Simulation summary

HfZrO4 (space group I41/amd), (110) surface, 5.3 Å film by DFT (r2SCAN) -> theoretical VBM–CBM gap 2.6 eV
ordered BaS₀.₂₅Se₀.₇₅ (space group R3̄m) by DFT (r2SCAN) -> theoretical VBM–CBM gap 2.4 eV
Ag₂Sc₂C(101̄1) surface (space group R3̄m), d_slab = 11.2 Å by HSEsol -> theoretical VBM–CBM gap 0.0 eV
Ir₂Cd₂RbKCl₁₂ (space group C2) by hybrid DFT (HSE06) -> theoretical VBM–CBM gap 3.8 eV
TiNiCu2, (010) film, about 8 Å thick (on the ordered crystal's own axes), with Ag for the outermost Cu by DFT (r2SCAN) -> theoretical VBM–CBM gap 0.0 eV
In₆Mg₅Sr(0 1 0) surface (space group Cmmm), d_slab = 7.1 Å by DFT (r2SCAN) -> theoretical VBM–CBM gap 0.0 eV
Rb₄FrH₅(1 0 0) surface (space group Immm), d_slab = 6.4 Å by HISS -> theoretical VBM–CBM gap 2.9 eV
Ga₂Pt₂Ba(1 0 0) surface (space group P4/nmm), d_slab = 4.4 Å by HISS -> theoretical VBM–CBM gap 0.0 eV
CaMn4Ge6 (space group I-42m), (001) surface, 8.7 Å film by DFT-PBEsol -> theoretical VBM–CBM gap 0.0 eV
MgTl2SiTeSe3 (space group Cm) by TASK -> theoretical VBM–CBM gap 1.7 eV
NbHf₄C₅ (space group I4/m) by mBEEF -> theoretical VBM–CBM gap 0.0 eV
Hg₂Cd₃Se₂Te₃ (space group Cm) by DFT-PBEsol -> theoretical VBM–CBM gap 0.0 eV
stannite-type SnZnCu₂S₄ by HLE17 -> theoretical VBM–CBM gap 0.6 eV
Pt2S3Se (space group C2/m) by HSE06+D3 -> theoretical VBM–CBM gap 1.5 eV
Cs2PaF7 (space group C2/c), (001) surface, 7.0 Å film by DFT-PBEsol -> theoretical VBM–CBM gap 4.5 eV
SrHI (space group P4/nmm), nanosheet, layer count 2 by HSE06+D3 -> theoretical VBM–CBM gap 4.8 eV
Ta4VMn5 (space group P4/mmm), (101) surface, 11.7 Å film by r2SCAN+rVV10 -> theoretical VBM–CBM gap 0.0 eV
AgAuCa₄N₂(0 1 0) surface (space group Amm2), d_slab = 8.8 Å by DFT (LDA) -> theoretical VBM–CBM gap 0.0 eV
ordered Ga₀.₅Al₀.₅Sb(1 0 0) surface (space group Pmn2₁), d_slab = 8.7 Å by hybrid DFT (HSE06) -> theoretical VBM–CBM gap 1.6 eV
RbBeF3 (space group P212121), (001) surface, 18.8 Å film by r2SCAN+D3(BJ) -> theoretical VBM–CBM gap 7.5 eV
MgB₄ (space group Pnma) by hybrid DFT (HSE06) -> theoretical VBM–CBM gap 0.7 eV
VAlO₄ (space group Cmcm) by HSE03 -> theoretical VBM–CBM gap 4.5 eV
Ni2MnGa (space group I4/mmm), (100) surface, 5.6 Å film by DFT (LDA) -> theoretical VBM–CBM gap 0.0 eV; vs observed: bulk Ni2MnGa (phase not stated): band gap 0 eV (metallic, no gap)
Rh₂CoFeTi₈ (space group I4/mmm) by WC -> theoretical VBM–CBM gap 0.0 eV
laurionite-type SrHOI by hybrid DFT (HSE06) -> theoretical VBM–CBM gap 4.8 eV
Hg₃S₂Se(0 1 0) surface (space group Cmc2₁), d_slab = 10.9 Å by hybrid DFT (HSE06) -> theoretical VBM–CBM gap 1.3 eV
V4Mo4Cr (space group I4/mmm), (110) surface, 19.2 Å film by DFT (r2SCAN) -> theoretical VBM–CBM gap 0.0 eV
filled Re3B-type V₃PN(1 1 0) surface, d_slab = 11.7 Å by HISS -> theoretical VBM–CBM gap 0.0 eV; vs observed: bulk V3PN (filled Re3B type, Cmcm): band gap 0 eV (a metal, no gap)
Cs2BaCd2O4 (space group C2/m), (010) surface, 5.9 Å film by DFT-PBEsol -> theoretical VBM–CBM gap 1.8 eV
AlInScN₃(0 1 0) surface (space group C2/c), d_slab = 14.0 Å by hybrid DFT (HSE06) -> theoretical VBM–CBM gap 0.7 eV
cubic CsCdCl3 (space group Pm-3m) by HSE06@PBE -> theoretical VBM–CBM gap 3.0 eV; vs observed: CsCdCl3 (P63/mmc): optical gap 4.75 eV (optical absorption)
Zr₂YCa₃N₆, film with its surfaces parallel to the (010) planes, ~10 Å thick ({11-20} of the parent hexagonal lattice), outermost Ca replaced by Mg by DFT-PBEsol -> theoretical VBM–CBM gap 0.0 eV